Simulation summary

compound  space group  system  method  remark  result  experiment
Na2NiO2  I4/mmm  -  PET-OMat-S (machine-learned potential)  not the ground state; without LO-TO splitting  highest phonon wavenumber at q = 0 (without LO–TO splitting) 760 1/cm  -
As3Ga7P4  Cm  -  GFN1-xTB (tight binding)  -  lowest q = 0 optical phonon frequency ν_opt (minus sign if imaginary) 58.25 1/cm  -
MoW2  P-3m1  -1.5% biaxial strain in the (0001) plane  EAM (force field)  -  cell volume per atom 15.6 A^3/atom  -
Hg2Nb2O7 pyrochlore  -  -0.5% biaxial strain in the (001) plane  MACE-MPA-0 (machine-learned potential)  -  cell volume per atom 13.7 A^3/atom  -
La2Lu2N3F3  Pm  -  SevenNet-l3i5+D3(BJ) (machine-learned potential)  -  lowest q = 0 optical phonon frequency ν_opt (minus sign if imaginary) 51.46 1/cm  -
BiO6RbRu2  P4/mmm  -  MACE-MPA-0 (machine-learned potential)  -  cell volume per atom 12.8 A^3/atom  -
Ag3Se2Tl  C2/m  -1.6% biaxial strain in the (001) plane  DFT (PBE)  doubtful: the gap is so narrow that the bands may be inverted  orientationally averaged effective hole mass (harmonic average) 0.308 m_0  -
LaScFe2O6  R32  -  PET-OMat-S (machine-learned potential)  -  lowest q = 0 optical phonon frequency ν_opt (minus sign if imaginary) -217.2 1/cm  -
high tridymite (O2Si)  -  +3% shear strain between [1-100] and [11-20]  DFT (PBEsol)  -  average electron effective mass 0.59 m_0  O2Si (amorphous): electron mass 0.5 m_e (film, tunnelling effective mass, thermally grown thin oxide, Fowler-Nordheim tunnelling)
CoGe4Ni2Pd  Pm  -  MACE-MPA-0 (machine-learned potential)  -  lowest q = 0 optical phonon frequency ν_opt (minus sign if imaginary) 94.56 1/cm  -
BCuGaSe4  I-4  -  DFT (PBE)  -  ΔH_f -0.26 eV atom⁻¹  -
ordered Sc0.5In0.5N  C2/m  +1.2% uniaxial strain along [001]  PET-MAD-S 1.6 (machine-learned potential)  -  cell volume per atom 12.0 A^3/atom  -
Se2V  -  2D sheet, +0.5% biaxial strain in its plane  r2SCAN meta-GGA  not the ground state; doubtful  net spin moment 0.36 μ_B/atom  -
SSb4Se2Te3  Cm  +3% biaxial strain in the (010) plane  PET-MAD-S 1.6 (machine-learned potential)  doubtful: it relaxed to a cell whose proportions differ from the given one's by over 8%  cell volume per atom 32.7 A^3/atom  -
CaO4Rh2  Fd-3m  +1.5% shear strain between [001] and [110]  DFT (PBE)  -  avg. NN distance r_NN 2.098 Å; shortest O nearest-neighbour distance 2.074 Å; longest O bond length in the first coordination shell 2.244 Å  -
AuLi3  P4/mmm  -  PET-OMat-S (machine-learned potential)  -  cell volume per atom 19.4 A^3/atom  AuLi3 (Fm-3m): volume 15.64 Å³/atom (diffraction)
Hg6S5Se  P-4m2  on the lattice of Cd6S5Se  revTPSS  -  theoretical band-gap energy 0.00 eV  -
CHfNZr  P-6m2  -  DFT (PBE)  -  DOS(E_F) 0.252 states/eV per atom  -
Rb  P1  -  DFT (PBE)  -  cell volume per atom 91.1 A^3/atom  Rb (Im-3m): volume 87.10 Å³/atom (5 K, diffraction)
rock-salt HfN  Fm-3m  -  DFT-LDA  -  DOS(E_F) 0.298 states/eV per atom; average band velocity magnitude at E_F 11.22 10⁵ m/s  -
Mo3N4Nb  P2/m  -  DFT-LDA  -  electronic density of states near the Fermi level (within about 0.2 eV) 0.490 states/eV per atom  -
Nb2O8VW  Pm  +3% uniaxial strain along [100]  PET-OMat-S (machine-learned potential)  doubtful: it relaxed to a cell whose proportions differ from the given one's by over 8%  cell volume per atom 12.1 A^3/atom  -
PW  P-6m2  -  DFT (PBE)  -  cell volume per atom 14.7 A^3/atom  PW (Pnma): volume 14.39 Å³/atom (diffraction)
W  -  -  DFT (PBE)  -  bulk modulus B 307 GPa  bulk modulus 323.2 GPa (bcc)